First-principles data

Formula, Symmetry, Method, Remark, Result, experiment
Sc2InN3, P4/mmm, PBEsol, -, cell volume per atom 12 Å³/atom, -
LaLuO3, P63/mmc, PBEsol, -, crystallographic density D_x 7.590 g cm⁻³; average nearest-neighbor distance 2.214 Å; lattice parameter along the a axis 3.787 Å; lattice parameter c 12.75 Å; average of the 6 shortest interatomic distances from the La site 2.418 Å, -
Na2NI, P-6m2, r2SCAN+D4, doubtful: it includes the strain energy of another functional's geometry, formation energy from the elements -0.8 eV/atom, -
cubic strontium fluoride, -, PBE, -, cell volume per atom 17 Å³/atom, volume = 16.26 Å³/atom (diffraction)